DFT results

With GGA-PBEsol, we obtain for Ge_Ga in rhombohedral lanthanum gallium oxide (R-3c, rhombohedral) (1 in 6) an energy of substitution of 2.29 eV.
With GGA-PBEsol, we obtain for a (100)-oriented film of Ca-Au-Al compound Ca2Au2Al (about 15 Å thick (on the ordered crystal's own axes), with Ag for the outermost Au) an electronic DOS in a window of about ±0.2 eV centered on the Fermi energy of 0.533 states/eV per atom.
With GGA-PBEsol, we obtain for the (11-20) surface plane of wurtzite cadmium monoxide (7.2 Å film) a conduction band minimum below the vacuum level of 5.28 eV.
With r²SCAN, we obtain for the (11-20) surface plane of tantalum nickel silicide TaNiSi (R-3m, rhombohedral) (7.7 Å film) a surface energy γ of 2.22 J m-2.
Calculations on the (100) surface plane of W-Mo-Ir-Ag compound WMoIrAg (Pmma, orthorhombic) (8.9 Å film) with LDA yield an electronic DOS in a window of about ±0.2 eV centered on the Fermi energy of 0.846 states/eV per atom.
Calculations on bismuth cuprate (Bi2CuO4) (I4/mmm, tetragonal) with HSE yield an electronic DOS in a window of about ±0.2 eV centered on the Fermi energy of 0.084 states/eV per atom.
With r²SCAN, we obtain for the (100) surface plane of Co-Cu-Al compound CoCuAl (P2_1/m, monoclinic) (11.5 Å film) a mean nearest-neighbor separation of 2.458 Å, a height difference between the highest and lowest nuclei in the film of 10.46 Å and a separation of the closest pair of atoms of 2.417 Å.
Calculations on FeMnPtPd2Ni3 (Pm) with optB86b-vdW (remark: doubtful: it includes the strain energy of another functional's geometry) yield a mixing enthalpy with respect to P2/m FePt2Pd2Ni3 and P2/m FeMn2Pd2Ni3 of -6.016 meV per atom.
Calculations on the titanium niobium silicide TiNbSi (P-62m, hexagonal) with mBEEF (remark: doubtful: it includes the strain energy of another functional's geometry) yield an E_form of -0.65 eV atom⁻¹.
With HSE, we obtain for the (010) surface plane of Ga5NPAs3 (Imm2, orthorhombic) (7.6 Å film) a theoretical energy gap of 0.86 eV.
Calculations on Hg2Zn5S6Se (Cm, monoclinic) with HSE yield a theoretical largest energy gap near the Fermi level of 1.784 eV and a theoretical electronic gap between occupied and empty levels of 1.784 eV.
Calculations on the (110) surface plane of Nb-W compound Nb5W4 (I4/mmm, tetragonal) (13.7 Å film) with vdW-DF3-opt1 yield a work function of 4.74 eV.
Calculations on the (010) surface of Al3BNP3 (Cm) (7.0 Å film) with r2SCAN+D4 yield a conduction band minimum below the vacuum level of 4.08 eV.
Calculations on K4NaAt5 (R-3m, rhombohedral) with r²SCAN yield an E_form of -1.68 eV atom⁻¹.
Calculations on L12 AuCu3 (Pm-3m) with PET-OMAD-S (machine-learned potential) yield an E_form of -0.05 eV atom⁻¹. In the lab, it shows a formation enthalpy of -29 kJ/mol (320 K).
Calculations on the (010) surface plane of calcium scandium copper selenide CaScCuSe3 (P2_1/m, monoclinic) (7.7 Å film) with r²SCAN yield an ionization potential (IP) of 5.17 eV.
Calculations on a neutral Ge vacancy (next to 6 Pd, 2 Ti and 1 W) in Ti2WPd3Ge3 (Amm2) (36-atom cell) with HSE yield an electronic DOS in a window of about ±0.4 eV centered on the Fermi energy of 0.458 states/eV per atom.
Calculations on CuI2O6 (P2_1/m, monoclinic) with r2SCAN+rVV10 yield a maximum local spin moment of 0.702 μB.
With LDA, we obtain for the hafnium zirconium selenide HfZr3Se12 (Cm, monoclinic) (remark: doubtful: it includes the strain energy of another functional's geometry) a mixing enthalpy with respect to P21/m HfSe3 and P21/m ZrSe3 of 0.092 meV per atom.
With GGA-PBEsol, we obtain for the (100) surface of Ta2Nb4CN5 (C2/m) (16.9 Å film) an electronic DOS in a window of about ±0.2 eV centered on the Fermi energy of 0.322 states/eV per atom.
Calculations on a neutral W vacancy (next to 3 Mo and 5 W) in TaW4Mo (P21/m) (24-atom cell) with r2SCAN-L yield an electronic DOS in a window of about ±0.4 eV centered on the Fermi energy of 0.606 states/eV per atom.
With r²SCAN, we obtain for SnPbHgO2Cl2 (Cm) a bulk modulus B of 28 GPa.
With HSE, we obtain for the indium gallium vanadium oxide InGaV2O8 (P2, monoclinic) a mixing enthalpy with respect to P2/c InVO4 and P2/c GaVO4 of 14.34 meV per atom.
With vdW-DF, we obtain for the Ti-Pd-In compound TiPdIn (P-62m, hexagonal) an electronic DOS in a window of about ±0.2 eV centered on the Fermi energy of 0.725 states/eV per atom, a DOS spin polarization near EF of -12.43 % and a maximum local spin moment of 0.192 μB.